ZrO2 (P42/nmc), +3% shear strain between [100] and [001] by PBEsol0 → computed direct band gap 6.500 eV; vs lab value: ZrO2 (tetragonal, P42/nmc): smallest direct gap = 5.87 eV (film, nanostructure, 5 nm layers in Al2O3 nanolaminate, Al2O3 absorption subtracted, optical transmission and reflection)
ordered CdSe0.375Te0.625 (P3m1) by DFT-HSE06 → computed direct band gap 1.096 eV
GaAlAsSb (Pmm2), external pressure of 4.5 GPa by r2SCAN50 → computed direct band gap 3.201 eV
ZnAlAsSe (R3m) by optB86b-vdW → computed direct band gap 1.385 eV
BeZnTe2 (R3m), (0001)-plane biaxial strain: +2.4%, cell clamped out of plane by mBEEF → computed direct band gap 2.293 eV
rhombohedral KNbO3 (R3m), +1.5% shear strain between [11-20] and [1-100] by optB86b-vdW → computed direct band gap 2.762 eV
AuGaS2 (I-42d) by DFT-r2SCAN → computed direct band gap 0.364 eV
YSBr (Pmmn) by HISS → computed direct band gap 4.355 eV
zinc-blende boron nitride, +1% axial strain in the [001] direction by ωB97X → computed direct band gap 15.76 eV; vs lab value: BN (hexagonal layered, P63/mmc): smallest direct gap = 6.36 eV (film, 300 K, photocurrent excitation spectroscopy)
ordered In0.5Al0.5N (R3m), (10-10)-plane biaxial strain: +3%, cell clamped out of plane by LAK → computed direct band gap 1.198 eV; vs lab value: In0.5Al0.5N (alloy, wurtzite, P63mc): optical gap = 2.56 eV (film, sputtered on sapphire, degenerate n-type 10^20-10^21 cm-3, Burstein-Moss shifted)
InCdF3 (Pm-3m), with the lattice vectors of InZnF3 by DFT-HSE06 → computed direct band gap 4.130 eV
Janus SnSSe (P3m1), +3% [11-20] uniaxial strain, lateral dimensions fixed by DD-r2SCANH → computed direct band gap 2.137 eV
Al4SiGe3P4 (Cm) by r2SCAN+SOC → computed direct band gap 0.991 eV
Cd3HgS2Se2 (R3m), +3% (10-10) biaxial strain by r2SCANh → computed direct band gap 0.938 eV, strain-induced change in total energy 11.36 meV atom⁻¹, average in-plane normal stress (+ tensile, − compressive) 2.244 GPa
HgCN2 (P21/c), -1.5% biaxial strain in the (010) plane by vdW-DF-cx → computed direct band gap 2.090 eV
Cd2ZnSeTe2 (Cm) by HSE12s → computed direct band gap 1.656 eV
Ca3Al2As4 (C2/c), -1.2% biaxial strain in the (010) plane by DSH → computed direct band gap 1.834 eV
MgZnSSe (Pmm2), +2% biaxial strain in the (001) plane by HSE12 → computed direct band gap 3.463 eV, strain-induced change in total energy 3.314 meV atom⁻¹, average in-plane normal stress (+ tensile, − compressive) 1.282 GPa
half-Heusler NbIrSn, -0.8% (001) biaxial strain by DFT-r2SCAN → computed direct band gap 1.298 eV
LuTaO4 (lutetium tantalate) (I41/a) by DFT-HSE06 → computed direct band gap 6.156 eV, directionally averaged hole effective mass (harmonic mean) 1.931 mₑ
MgLa2SnO6 (R-3) by DFT-HSE06 → computed direct band gap 6.105 eV
YScIn2N4 (P4mm), -2% (001) biaxial strain by DFT-HSE06 → computed direct band gap 1.645 eV, strain-induced change in total energy 10.28 meV atom⁻¹, average in-plane normal stress (+ tensile, − compressive) -6.626 GPa
Sr3Ca3PbS8 (R-3m) by DFT-PBEsol → computed direct band gap 0.283 eV
Cd6Se4TeS (Cm), with the lattice vectors of Hg6Se4TeS by DFT-HSE06 → computed direct band gap 1.164 eV